DFT results

[HSE] CsNb3O8 (#63): calculated E_g = 4.04 eV
[HSE] CsSrH3 (Pm-3m): calculated E_g = 3.83 eV
[DD-r2SCANH with spin-orbit coupling] RbSn2Br5 (#140): calculated E_g = 3.65 eV; vs expt.: optical gap 3.2 eV (powder, optical spectroscopy)
[HSE] Ba2Mn2CuAs3 (#194): calculated E_g = 0.53 eV
[r2SCAN+rVV10] 1T-PtS2: calculated E_g = 0.78 eV; vs expt.: band gap 0.7 eV (powder, quoted from Hulliger)
[HSE] Li2CrO4 (#63): calculated E_g = 3.88 eV
[HSE] PaNS (#129): calculated E_g = 0.61 eV
[DD-r2SCANH with spin-orbit coupling] delafossite CuInO2 (#166): calculated E_g = 2.23 eV